DFT results

RbNbB₂O₆ in Pmn2₁, No. 31 was studied in r²SCAN, where its r2SCAN-calculated ε_inf equals 3.16. Within r²SCAN, Ag₃AuS₂ in I4₁32, No. 214 is found to have a r2SCAN-calculated ε_inf of 10.50. Within r²SCAN, BiCl₃ in Immm, No. 71 is found to have a r2SCAN-calculated ε_inf of 4.61. AgBiP₂Se₆ in P312, No. 149 was studied in r²SCAN, where its r2SCAN-calculated ε_inf equals 6.83. Within r²SCAN, CdCl2 in R-3m is found to have a r2SCAN-calculated ε_inf of 3.30. Within r²SCAN, TeO2 in P3121 is found to have a r2SCAN-calculated ε_inf of 4.74. In experiments on TeO2 (alpha, tetragonal paratellurite, P41212), the electronic permittivity is 5.38 (single crystal, along c, 300 K, FT-IR reflectance). Ba₂SrNbO₅(OH) in P2₁, No. 4 was studied in r²SCAN, where its r2SCAN-calculated ε_inf equals 3.82. Within r²SCAN, ScOCl in P4/nmm, No. 129 is found to have a r2SCAN-calculated ε_inf of 3.91.